| compound | symmetry | system | observed | theory | V/N [Å^3/atom] |
|---|---|---|---|---|---|
| MgZnSn2Sb4 | I-4 | 1 + 1 superlattice | - | GGA-PBEsol | 32.7 |
| Cd2ZnHgS4 | Pm | 1 + 1 superlattice | - | Stillinger-Weber (force field) | 23.6 |
| M'-yttrium orthotantalate | P2/c | - | volume = 12.21 Å³/atom (diffraction) | HSE | 12.3 |
| rhombohedral AlZnAuCuSc4 | R-3m | (2+2) SL | - | MACE-MPA-0 (machine-learned potential) | 18.9 |
| aluminium nitride (AlN) | - | - | volume = 10.43 Å³/atom (diffraction) | DFT-LDA | 10.3 |
| orthorhombic RuFeN4 | P2_12_12 | (2+2) SL | - | DFT-LDA | 7.9 |
| CaFe2Ni3 | P6/mmm | - | - | SevenNet-0 (machine-learned potential) | 14.4 |
| monoclinic CuScCaSe3 | P2_1/m | - | - | PET-OMat-S (machine-learned potential) | 22.4 |